First-principles data

Sr3Pt2Cu(102) slab [Pnma, no. 62] by r²SCAN → work function 2.67 eV
BaAl5 [P6/mmm], (21-31) surface by r2SCAN+rVV10 → work function 3.50 eV
Fe3Co2(11-20) slab [R-3m, no. 166] by r²SCAN → work function 4.91 eV
fcc Ir(110) slab by r2SCAN+rVV10 → work function 5.24 eV [observed: work function 5.42 eV (single crystal, (110) face, recommended value from a review of measurements)]